Calculated properties

Q: What does PET-OMAD-S (machine-learned potential) give for HfSiO4 in Cmmm (-3% biaxial strain in the (001) plane, other dimensions held) (remark: without LO-TO splitting)?
A: The highest-frequency Γ mode without LO–TO splitting is 937 1/cm.
In experiments on unstrained HfSiO4 (I41/amd), the highest zone-centre phonon is 1022 cm⁻¹ (powder, Raman spectroscopy).

Q: What does GFN1-xTB (tight binding) give for monoclinic WSSe in Cm ((100) plane strained biaxially by +1.6%, remaining dimensions unchanged)?
A: The calculated Eg^dir is 1.466 eV.
In experiments on WSSe (alloy, P63/mmc), the optical gap is 1.77 eV (1 layer, micro-photoluminescence peak).

Q: What does PET-MAD-S 1.6 (machine-learned potential) give for ZnGeN2 in R3m (-0.8% biaxial strain in the (0001) plane)?
A: The lowest ω_opt(Γ) (< 0 if imaginary) is 131.7 1/cm.

Q: What does revPBE+D3(BJ) give for rhombohedral LiF2H in R-3m (+2% isotropic strain within the (0001) plane)?
A: The strain energy is 1.640 meV atom⁻¹ and the mean biaxial stress (tension positive) is 1.424 GPa.

Task: estimate the DFT-PBEsol result for a sheet of Ge2Bi3SbTe8 (-3% biaxial strain in its plane).
Answer: strain energy 14.78 meV atom⁻¹ and mean in-plane 2D stress (positive = tensile) -3.606 N/m

Task: estimate the PBE+D3 result for Ga4Al4N7As in Pm.
Answer: DOS near EF (about ±0.4 eV) 0.053 states/eV per atom

Task: estimate the DFT (r2SCAN) result for trigonal AlCrTaC in P-3m1 (P = 15 GPa).
Answer: cell volume per atom 11.9 Å³/atom

Task: estimate the rVV10 result for monoclinic PdZrS4 in P2/m (+2.4% isotropic strain within the (100) plane).
Answer: lowest ω_opt(Γ) (< 0 if imaginary) -68.07 1/cm

Task: estimate the SevenNet-0 (machine-learned potential) result for monoclinic W2NbTa in P2/m.
Answer: Hill-averaged shear modulus GH 42.94 GPa, Young's modulus (Voigt–Reuss–Hill average) 121.9 GPa, ν (Hill average) 0.419, vL (polycrystal) 4.454 km/s, polycrystalline transverse sound velocity 1.662 km/s and ΘD (elastic) 217.8 K

Q: What does DFT-PBEsol give for orthorhombic NbScO4 in Cmmm (remark: without LO-TO splitting)?
A: The highest-frequency Γ mode without LO–TO splitting is 795 1/cm.

Task: estimate the MACE-MPA-0 (machine-learned potential) result for HfTiN in Cmmm.
Answer: bulk modulus 210 GPa

Q: What does DFT-PBE give for monoclinic AlGaLi2O4 in C2/m ((010) plane strained biaxially by +3%, remaining dimensions unchanged)?
A: The directional harmonic mean hole mass ⟨1/mh*⟩⁻¹ is 1.162 m_0.

Task: estimate the TPSS result for SiSn in Pm-3m.
Answer: calculated band gap Eg 0.00 eV

Q: What does DFT (LDA) give for hexagonal SnZnN2 in P-6m2?
A: The E_form is 0.40 eV atom⁻¹.

Task: estimate the LAK result for rhombohedral MnSe in R-3m (P = 6 GPa).
Answer: magnetic moment 0.00 μB/atom

Q: What does DFT-PBEsol give for SrGa2Se4 in Cccm (+1.2% biaxial strain in the (010) plane)?
A: The cell volume per atom is 26.6 Å³/atom.

Q: What does DFT-PBEsol give for 4H-ZnS in P63mc?
A: The calculated band gap Eg is 2.12 eV.
Measurements on ZnS (P63mc) find a band gap of 3.85 eV (4H).

Q: What does PET-OMat-S (machine-learned potential) give for tetragonal TiNi in I4/mmm?
A: The cell volume per atom is 13.5 Å³/atom.
In the lab, TiNi (P21/m) shows a volume of 13.68 Å³/atom (diffraction).

Q: What does revTPSS give for hexagonal close-packed Os?
A: The calculated band gap Eg is 0.00 eV.
In the lab, it shows a band gap of 0 eV (a metal, no gap).

Task: estimate the WC result for an ultrathin sheet of BiSbSeTe2 (biaxially strained in plane by -1%).
Answer: EA 3.59 eV

Q: What does DFT (r2SCAN) give for orthorhombic CdNb in Pmma (+1% isotropic strain within the (001) plane)?
A: The cell volume per atom is 19.3 Å³/atom.

Q: What does DFT (LDA) give for hexagonal MoW3S8 in P-6m2?
A: The calculated band gap Eg is 0.75 eV.
Experiment gives Mo0.25W0.75S2 (alloy, P63/mmc) a band gap of 2.27 eV (1 layer, 300 K, scanning tunnelling spectroscopy).

Task: estimate the BLYP result for monoclinic Ti2SnPb3O9 in Cm (uniaxially strained by +1% along [010]) (remark: doubtful: the cell may not be fully relaxed).
Answer: directional harmonic mean hole mass ⟨1/mh*⟩⁻¹ 0.635 m_0

Q: What does PET-OMat-S (machine-learned potential) give for InAlNSb in R3m?
A: The E_form is -0.02 eV atom⁻¹.

Task: estimate the PET-OMat-S (machine-learned potential) result for cubic BiAuAg2 in F-43m.
Answer: E_form 0.09 eV atom⁻¹

Task: estimate the DFT-PBEsol result for rhombohedral InScN2 in R-3m (-2.25% uniaxial deformation along [0001], cell otherwise fixed).
Answer: average nearest-neighbor distance 2.245 angstrom, smallest first-neighbour distance of nitrogen 2.226 angstrom and maximum first-shell N–neighbour separation r_max 2.302 angstrom

Task: estimate the PET-OMat-S (machine-learned potential) result for tetragonal VTiO4 in I-4m2 (-1.2% isotropic strain within the (110) plane).
Answer: cell volume per atom 11.5 Å³/atom

Task: estimate the AM05 result for rhombohedral LiBS2 in R3m.
Answer: electron band mass 0.45 m_0

Task: estimate the DFT-PBE result for monoclinic ReWCo2O8 in P2.
Answer: cell volume per atom 10.9 Å³/atom

Q: What does DFT (r2SCAN) give for cubic PdNi in Pm-3m (P = 1.5 GPa)?
A: The cell volume per atom is 12.9 Å³/atom.

Task: estimate the DFT (LDA) result for tetragonal AlCuPt2 in P4/mmm.
Answer: DOS near EF (about ±0.2 eV) 0.195 states/eV per atom and average vF 5.916 10⁵ m/s

Q: What does PBE+U give for orthorhombic CoLuNa2F7 in Imma?
A: The E_form is -3.37 eV atom⁻¹.